Within r²SCAN+rVV10, matlockite-type BaClF (P4/nmm) is found to have a bulk modulus B_0 of 50 GPa. In experiments on BaClF (P4/nmm), the bulk modulus is 45 GPa (powder, high-pressure X-ray diffraction).